Computed values

Calculations on Cd3HgTl4Cl4 (I-42m) with r2SCAN-L yield a theoretical band gap of 0.0 eV.
Calculations on YSc2In2N5 (Cm) (+4.5% biaxial strain in the (001) plane, other dimensions held) with HSE06 yield a theoretical E$_{g}$^dir of 2.250 eV.
Calculations on Bi1 Nb1 O6 Sn2 (R3, No. 146) with rVV10 yield a formation energy per atom of -1.8 eV atom⁻¹.
Calculations on Co2Zn2Ge (P-3m1) with HISS (remark: without LO-TO splitting) yield a top zone-centre optical mode of 297 cm⁻¹.
Calculations on La1 O3 Sc1 (P6$_{3}$/mmc, No. 194) with HSE06 yield a cell volume per atom of 15 Å3/atom. As measured, La1 O3 Sc1 (Pnma) has a volume of 13.31 Å³/atom (diffraction).
Calculations on Fe1 Mn4 (I4/m, No. 87) with r2SCAN+SOC yield a net magnetic moment μ of 0.0 μB per atom.
With MACE-MPA-0 (machine-learned potential), we obtain for Cu1 Fe2 Pt1 (P4/mmm, No. 123) a highest zone-center phonon frequency of the computed cell of 252.7 cm⁻¹.
Calculations on Au1 In1 Sn1 (I4/mmm, No. 139) with r2SCAN yield a wavenumber of the lowest-lying optical phonon at the Brillouin zone centre (negative if imaginary) of -29.95 cm⁻¹.